First-principles data

AuCuSn2 (Imm2), (010) surface, 10.5 Å film by GGA-PBEsol -> vacuum work function 4.55 eV
MgCd2ZnO4 (Pm), neutral Zn-on-Cd antisite (site 1 of 2), 32-atom cell, from the pure elements by revPBE (remark: doubtful: it includes the strain energy of another functional's geometry) -> E_form -1.13 eV
MnP-type PdGe (Pnma), (010) surface, 5.4 Å film by GGA-PBE (remark: doubtful: it includes the strain energy of another functional's geometry) -> surface energy 1.13 J/m^2
Ni3O6Te (R3, rhombohedral) by GGA-PBE -> max. atomic spin moment ms 1.511 Bohr magnetons [observed: ordered moment = 1.93 μB (for Ni, taken as equal on the three Ni sites, at 1.5 K, by neutron diffraction, on a powder)]
RbTlTe (Pnma), neutral Tl-on-Rb antisite, 24-atom cell, from the pure elements by GGA-PBE -> E_form 1.28 eV
Co(111) surface (Fm-3m, cubic), film thickness 12.2 Å by GGA-PBE -> vacuum work function 5.02 eV [observed: Co (fcc, Fm-3m): work function = 5 eV]
Bi2O2Se (I4/mmm, tetragonal) by PBE0@PBE -> calculated energy band gap 1.92 eV
CoNiSi4 (R-3m, rhombohedral) by TPSS -> density of states within about 0.4 eV of the Fermi energy 0.182 states/eV per atom